{"formula": "Ag2ZnSiTe2Se2", "sg": "C2", "xc": "r2SCAN+rVV10", "cell volume per atom [Å3/atom]": 26.4}
{"formula": "Bi2(SeO3)3", "sg": "P21/c", "case": "Sn on Bi's site", "xc": "r2SCAN, against HSE06's band edges", "donor ionization energy [eV]": 2.32, "acceptor CTL w.r.t. VBM [eV]": 2.45, "depth of the defect's deepest level from the nearer band edge [eV]": 2.32}
{"formula": "CuCsSe4", "sg": "P212121", "case": "neutral copper vacancy defect", "xc": "r²SCAN", "net magnetic moment of the vacancy supercell relative to the pristine supercell [μ_B]": 0.97}
{"formula": "brown phase CuNd2BaO5", "xc": "r²SCAN", "cell volume per atom [Å3/atom]": 14.6, "experiment": "volume 14.49 Å³/atom (diffraction)"}
{"formula": "IrFe4Ta", "sg": "P3m1", "xc": "r²SCAN", "cell volume per atom [Å3/atom]": 13.3}
{"formula": "MnCoRu14", "sg": "P4/mmm", "xc": "r²SCAN", "enthalpy of formation [eV per atom]": 0.14}
{"formula": "HgCs2GeTe4", "sg": "I-42m", "xc": "r2SCAN+rVV10, from the elastic constants", "polycrystalline longitudinal sound velocity [km s⁻¹]": 2.35, "transverse elastic wave velocity v_t of the polycrystalline material [km s⁻¹]": 1.27, "Debye temperature (T_D) derived from the elastic tensor [K]": 123}
{"formula": "Sc6Te2Se", "sg": "C2/m", "xc": "r2SCAN+rVV10", "net magnetization [μB per atom]": 0.00}
{"formula": "(001)-oriented inverse spinel magnesium ferrite surface", "sg": "P4122", "xc": "r2SCAN+U", "remark": "may be polar", "surface formation energy [J m-2]": 1.64}
{"formula": "Sn2PdLa", "sg": "Cmcm", "xc": "r²SCAN", "density [g/cm^3]": 7.90, "E_compound − E_competing phases [meV atom⁻¹]": -4, "E_coh per atom [eV per atom]": 4.49, "total DOS at the Fermi energy [per eV per atom]": 0.42}
{"formula": "CoCd2TeO6", "sg": "P21/c", "case": "neutral oxygen vacancy defect", "xc": "r2SCAN+U", "net magnetic moment of the vacancy supercell relative to the pristine supercell [μ_B]": 0.00}
{"formula": "cupric chromate", "sg": "Cmcm", "xc": "r2SCAN+U+rVV10", "net magnetization [μB per atom]": 0.00}
{"formula": "IrFe3", "sg": "P63/mmc", "xc": "r²SCAN", "density [g/cm^3]": 11.89, "E_compound − E_competing phases [meV atom⁻¹]": 167, "E_coh per atom [eV per atom]": 5.28, "total DOS at the Fermi energy [per eV per atom]": 0.75}
{"formula": "Sc2Sr3O6", "sg": "R-3c", "xc": "r2SCAN+rVV10", "shear modulus G [GPa]": 66, "Young's modulus [GPa]": 166}
{"formula": "Mg3TeSe2", "sg": "Cc", "xc": "r2SCAN+rVV10", "cell volume per atom [Å3/atom]": 28.3}
{"formula": "MgBi2O5", "sg": "Pbca", "xc": "r²SCAN", "bulk modulus B_0 [GPa]": 104}
{"formula": "AlNb4C2", "sg": "Cmcm", "xc": "GGA-PBEsol", "bulk modulus B_0 [GPa]": 219}
{"formula": "(11-1)-oriented ZrAgCsTe3 surface", "sg": "P21/m", "xc": "r2SCAN+rVV10", "surface formation energy [J m-2]": 0.40}
{"formula": "InZnAgTe3", "sg": "I-42d", "xc": "r2SCAN+rVV10", "bulk modulus B_0 [GPa]": 47}
{"formula": "Ga2InN3", "sg": "Cmc21", "xc": "HSE06+D3", "calculated direct gap E_g^dir [eV]": 2.33, "calculated energy gap including spin-orbit interaction [eV]": 2.33, "density [g/cm^3]": 6.67, "E_compound − E_competing phases [meV atom⁻¹]": 13}
{"formula": "BiTi7", "sg": "Cmmm", "xc": "r2SCAN+rVV10", "enthalpy of formation [eV per atom]": -0.05}
{"formula": "Nb2GaC MAX phase", "sg": "P63/mmc", "case": "(0001) surface, sites: 1", "xc": "RPA, on RPBE's structures", "H adsorption energy (RPA) [eV]": -1.17}
{"formula": "Sn16Cu47Cr", "sg": "Cm", "xc": "r²SCAN", "density [g/cm^3]": 9.08, "E_compound − E_competing phases [meV atom⁻¹]": 35, "E_coh per atom [eV per atom]": 3.69, "total DOS at the Fermi energy [per eV per atom]": 0.26}
{"formula": "TiBe2", "sg": "P6/mmm", "case": "(11-22) surface", "xc": "r2SCAN+rVV10", "E_vac − E_F [eV]": 4.27}